Simulation summary

Ge3Si11 (R3m, rhombohedral) by revTPSS -> computed smallest direct gap 1.035 eV
α-FeF3, +3.38% shear strain between [11-20] and [1-100] by r2SCANh -> computed smallest direct gap 4.400 eV, largest spin moment on one atom 4.304 μB [experiment: unstrained FeF3 (rhombohedral, R-3c): ordered moment = 4.45 μB (for Fe, neutron diffraction)]
MgZn2O3 (Imm2, orthorhombic), -0.8% biaxial strain in the (001) plane by DFT-LDA -> computed smallest direct gap 1.671 eV [experiment: MgZn2O3 (alloy, P63mc): band gap = 3.99 eV (film, optical transmission)]
BaH2 (Fm-3m, cubic), on the lattice of SrH2 by DFT (PBE) -> computed smallest direct gap 1.125 eV
Ta2O5 (I4/mmm, tetragonal), at 5 GPa by HSE06@PBE -> computed smallest direct gap 3.541 eV [experiment: Ta2O5 (Amm2) at ambient pressure: band gap = 4.0 eV (powder, diffuse reflectance)]
SnGeSi2O8 (Imm2, orthorhombic), +1% biaxial strain in the (010) plane by DFT-LDA -> computed smallest direct gap 2.316 eV
In2GaAlO6 (R3), -1.2% biaxial strain in the (0001) plane by HSE06@PBE -> computed smallest direct gap 4.021 eV
PbCdSe2 (R3m, rhombohedral), at 1 GPa by PBEsol+D3(BJ) -> computed smallest direct gap 1.566 eV
wurtzite BAs (P63mc), +1% biaxial strain in the (0001) plane by GW (G0W0@PBE) -> computed smallest direct gap 2.589 eV [experiment: unstrained BAs (F-43m): smallest direct gap = 4.12 eV (298 K, ellipsometry)]
ScAl5N6 (P3m1, trigonal) by DFT (PBEsol) -> computed smallest direct gap 2.988 eV
Pb2HfSnO6 (P4mm) by HSE06@PBE -> computed smallest direct gap 3.728 eV
Al2B3N4P (Cm, monoclinic) by DFT-LDA -> computed smallest direct gap 1.117 eV
cubic perovskite CsCdF3 (Pm-3m) by r2SCAN meta-GGA -> computed smallest direct gap 5.373 eV
PbSnO3 (P4mm, tetragonal) by DFT (PBEsol) -> computed smallest direct gap 1.980 eV [experiment: PbSnO3 (Fd-3m): band gap = 2.8 eV (powder, UV-vis diffuse reflectance)]
CsCu2Cl3 (Cmcm, orthorhombic) by HSE06 hybrid DFT -> computed smallest direct gap 3.685 eV [experiment: CsCu2Cl3 (Cmcm): optical gap = 4.33 eV (film, 90 K, optical absorption)]
KNa2AgO2 (I4mm, tetragonal) by r2SCAN meta-GGA -> computed smallest direct gap 2.638 eV
GeSi5N8 (I-4), at 4 GPa by PBE0@PBE -> computed smallest direct gap 6.222 eV
PbCaSb4O12 (P-31m, trigonal), +2% uniaxial strain along [1-100] by vdW-DF-cx -> computed smallest direct gap 2.765 eV
Ga2AlAs3 (P3m1, trigonal), +1.6% biaxial strain in the (0001) plane by GW (G0W0@PBE) -> computed smallest direct gap 0.858 eV
Na2AlInSi4O12 (C2, monoclinic), +1.2% biaxial strain in the (001) plane by PBE0@PBE -> computed smallest direct gap 6.788 eV
SrCaSn2O6 (P4/mmm, tetragonal) by DFT (PBE) -> computed smallest direct gap 2.106 eV
CsNaPb2Br6 (P4/mmm, tetragonal) by DFT (PBEsol) -> computed smallest direct gap 1.474 eV
Bi4O4TeSe (Cmmm, orthorhombic) by PW91 (remark: doubtful: the gap is so narrow that the bands may be crossed or inverted) -> computed smallest direct gap 0.985 eV
SnSSe (P2/m, monoclinic), +3% uniaxial strain along [001], other dimensions held by B3PW91 -> computed smallest direct gap 1.940 eV